First-principles data

W$_3$MoS$_6$Se$_2$ [Cm], 2D form, 1 ML / optB88-vdW (remark: doubtful) / ionization energy 5.76 eV
rock-salt PbSe [Fm-3m], (001) slab, 9.3-Å-thick slab / SCAN / ionization energy 4.63 eV
VMoN$_2$ [P6$_3$/mmc], (10-10) slab, 4.8-Å-thick slab / DFT-r2SCAN / calculated bandgap energy 0.00 eV
La$_4$Pb$_3$ [I-43d] / DFT-PBEsol / length of lattice vector a 9.764 Å / density ρ 8.401 g/cc / ⟨d$_{NN}$⟩ 3.250 Å / mean interatomic distance between lead and its 8 nearest neighbouring atoms 3.383 Å [lab value: a = 9.819 Å (diffraction)]
LaYAlGaO$_6$ [R3], Cd dopant on an Al site, 1/4 substitution / SevenNet-l3i5 (machine-learned potential) / ΔE$_{sub}$ 7.04 eV
NbReSi [P31m], Sb dopant on a Si site (6-fold site), 1/9 substitution / DFT-PBEsol (remark: doubtful: it includes the strain energy of another functional's geometry) / ΔE$_{sub}$ 2.84 eV
SnZnSe2 [R3m], neutral Zn-on-Sn antisite, 28-atom cell / PBE+D3(BJ) / calculated largest gap near E$_F$ 0.622 eV / calculated HOMO-LUMO gap 0.622 eV
YInAl$_4$N$_6$ [Cm] / TPSS / calculated bandgap energy 2.32 eV
RhNi [P-6m2] / WC / magnetization M 0.75 μB per atom
baddeleyite-type HfO$_2$, (010) slab, 7.7-Å-thick slab / DFT-r2SCAN / specific surface energy 2.89 J/m^2
La2Zn6Ge3 [P-62m] / vdW-DF2 / volume per atom 21.5 Å^3/atom [lab value: volume = 19.41 Å³/atom (diffraction)]
Bi$_3$SbTe$_6$ [R3m] / revPBE+D3(BJ) / calculated largest gap near E$_F$ 0.363 eV / calculated HOMO-LUMO gap 0.363 eV
HfZr [R-3m], (10-10) slab, 3.7-Å-thick slab / DFT-PBE / ⟨d$_{NN}$⟩ 2.949 Å / separation of the film's two opposite outermost atomic planes 3.156 Å / separation of the closest pair of atoms 2.907 Å
4H diamond (C) [P6$_3$/mmc], (0001) slab, 4.1 Å thick hydrogen-passivated film / non-SCC DFTB+LJ (tight binding) / calculated bandgap energy 9.12 eV [lab value: bulk C (diamond, Fd-3m): band gap = 5.4 eV (300 K)]
B2 CoFe [Pm-3m], (110) slab, 7.9-Å-thick slab / DFT-PBEsol / magnetization M 2.25 μB per atom
NiCuAl [Imm2], (010) slab, 6.6-Å-thick slab / DFT-PBE / specific surface energy 1.82 J/m^2